Simulation summary

According to rev-vdW-DF2, TaNi$_{6}$Cd [P4/mmm, no. 123] has a V/N of 12.4 Å^3/atom. According to TM, NbRh [Cmmm] has a V/N of 15.6 Å^3/atom. As measured, NbRh (P4/mmm) has a volume of 15.38 Å³/atom (diffraction). At the PBEsol level, Na$_{3}$Sc$_{2}$AlSb$_{3}$H$_{3}$ [R3, no. 146] shows a V/N of 21.8 Å^3/atom. At the HSEsol level, ordered Sn$_{0.5}$Ge$_{0.5}$ [Pmna, no. 53] (ε_[010] = +2%, uniaxial) shows a V/N of 28.1 Å^3/atom.